First-principles data

## Al4La2Si3Sn [Amm2, orthorhombic]
PET-OMat-S (machine-learned potential) results
remark: doubtful: it relaxed to a cell whose proportions differ from the given one's by over 8%
compression modulus: 68 GPa

## AuInTe2 [Pccm, orthorhombic]
rVV10 results
compression modulus: 21 GPa

## InMn5Ti3 [Imm2, orthorhombic]
MACE-MPA-0 (machine-learned potential) results
compression modulus: 98 GPa

## CoPTe [Pbca]
PBEsol results
compression modulus: 136 GPa

## BaAl2O4 (barium aluminum oxide) [Ama2, orthorhombic]
r2SCAN results
compression modulus: 92 GPa

## BaO6PtRu [P312, trigonal]
MACE-MPA-0 (machine-learned potential) results
compression modulus: 85 GPa

## HgTe3Zn2 [Imm2, orthorhombic]
PBEsol results
compression modulus: 47 GPa

## Al3GaInSb5 [Cm, monoclinic]
PBEsol results
compression modulus: 51 GPa

## Mg2CdAg3Cu2 [C222]
SevenNet-l3i5 (machine-learned potential) results
compression modulus: 82 GPa

## CaSnO3 (calcium metastannate) [Cmcm, orthorhombic]
MACE-MPA-0 (machine-learned potential) results
compression modulus: 128 GPa
lab value: CaSnO3 (Pnma): bulk modulus 163 GPa (high-pressure diffraction)

## CaN2SrZn [I4mm, tetragonal]
SevenNet-0 (machine-learned potential) results
compression modulus: 63 GPa

## As2NbTi2Zr [Cmcm, orthorhombic]
PBEsol results
compression modulus: 161 GPa